Simulation summary

InN2Sc in R-3m, -1.5% uniaxial strain along [0001] | DFT-PBE | static permittivity: 47.6
tin monosulfide, atomically thin sheet, +1.5% biaxial strain in its plane | DFT (LDA) | hole mass (harmonic mean over directions): 0.181 m_e
FeCo4Ni in P3m1 | EAM (force field) (remark: without LO-TO splitting) | top optical phonon: 312 cm⁻¹
AlInO3 in R32 | DFT (LDA) | calculated smallest direct gap: 2.792 eV
Al2SSe in P21/m | PBE+D2 | calculated smallest direct gap: 1.686 eV
Al6As2PSb3 in P31m | PBE+D3 | calculated smallest direct gap: 0.252 eV
titanium disulfide in P-3m1 | PBE+D3(BJ) | volume: 18.0 Å³ per atom [measured: volume 19.14 Å³/atom (diffraction)]
AuMn2NiPb2 in R3m | DFT-PBE | density: 10.36 g/cm³ | mean distance to the nearest neighbour: 2.620 Å | lattice constant a: 4.418 Å | lattice constant c: 22.19 Å | mean distance from the Pb site to its first shell of neighbours: 2.873 Å
Li4PbSe2I2 in P4/mmm, +3.6% uniaxial strain along [100], other dimensions held | DFT-PBE (remark: doubtful) | mean electronic relative permittivity: 5.534 | long-wavelength refractive index (mean over directions): 2.352
HFeO2 in Pmn21, +2.25% shear strain between [100] and [001] | rSCAN | net moment: 0.25 μB per atom
Pd2SSe3 in P21, +0.5% uniaxial strain along [010] | rev-vdW-DF2 | energy relative to the unstrained cell: 0.230 meV/atom | uniaxial stress, positive in tension: 0.688 GPa
Al4SSeTe2 in P3m1 | PBE+D3(BJ) | volume: 26.6 Å³ per atom
GeO2 in Pccn | DFT-r2SCAN | lattice constant a: 4.972 Å | lattice constant b: 8.775 Å | lattice constant c: 8.832 Å | density: 3.607 g/cm³ | mean distance to the nearest neighbour: 1.727 Å | shortest distance from Ge to its first shell of neighbours: 1.715 Å [measured: GeO2 (amorphous): density 3600 kg/m³]
CuNi2O3 in C2/m | SevenNet-l3i5 (machine-learned potential) | lowest optical phonon at the zone centre (negative if imaginary): 112.5 cm⁻¹
CdCo4MgO6 in P3m1, +2.25% biaxial strain in the (0001) plane, other dimensions held | DFT-PBE | mean distance to the nearest neighbour: 2.008 Å | shortest distance from Cd to its first shell of neighbours: 2.210 Å | longest distance from Cd to its first shell of neighbours: 2.293 Å
NbCoAl10 in R-3 | PET-OMat-S (machine-learned potential) | volume: 15.5 Å³ per atom
HfO8SiSnTi in I-4m2, at 4 GPa | DFT-HSE06 | calculated band gap: 4.36 eV
Cu2GaSe4V in I-4 | PET-OMat-S (machine-learned potential) | lowest optical phonon at the zone centre (negative if imaginary): 58.15 cm⁻¹
Y4Bi3Sb in Pm-3m, +4.5% shear strain between [110] and [001] | optB88-vdW | shear stress: 0.912 GPa
AlGaN2 in P4/mmm | GW (G₀W₀@PBE) | calculated smallest direct gap: 3.203 eV
CsVBr3 in P63/mmc, no spin | DFT-PBE (remark: doubtful: it includes the strain energy of another functional's geometry) | energy relative to the ferromagnetic start: 1295 meV per V atom
MnFeNi2 in Pmmm, +2.25% shear strain between [001] and [010] | DFT-PBEsol | net moment: 0.00 μB per atom
Nb3VSe8 in P3m1, +2.25% shear strain between [0001] and [1-100] | PBE+D3(BJ) | mean distance to the nearest neighbour: 2.563 Å | shortest distance from Se to its first shell of neighbours: 2.490 Å | longest distance from Se to its first shell of neighbours: 2.595 Å
TiCu in R-3m | DFT-PBEsol | density of states within about 0.2 eV of the Fermi level: 1.086 states/eV per atom | mean Fermi velocity: 3.442 10⁵ m/s | energy relative to the P-6m2 structure: 5.18 meV/atom